ordered Si0.5Ge0.125Sn0.375 [#25], pressure: 1 GPa
functional: hybrid DFT (HSE06)
atomic volume: 25.1 Å³ per atom

PdRuTi4 [#123]
functional: PET-MAD-S 1.6 (machine-learned potential)
atomic volume: 15.7 Å³ per atom

Pd7Tl [I4/mmm]
functional: MS-B86bl
atomic volume: 15.5 Å³ per atom

ordered InAs0.2Sb0.8 [#82]
functional: PBEsol+D3(BJ)
atomic volume: 32.6 Å³ per atom

wurtzite indium(III) antimonide
functional: DFT (r2SCAN)
atomic volume: 35.2 Å³ per atom
expt.: InSb (F-43m): volume 33.98 Å³/atom (diffraction)

SrSiN2 [#122]
functional: DFT (PBEsol)
atomic volume: 13.0 Å³ per atom
expt.: SrSiN2 (P21/c): volume 13.81 Å³/atom (diffraction)

BaSnF6 [Fm-3m], -1.6% biaxial strain in the (001) plane
functional: PBEsol+D3
atomic volume: 22.9 Å³ per atom

WY6O12 [#148], uniaxial strain ε = +1.2% along [0001]
functional: hybrid DFT (HSE06)
atomic volume: 13.5 Å³ per atom
expt.: unstrained WY6O12 (R-3): volume 13.45 Å³/atom (diffraction)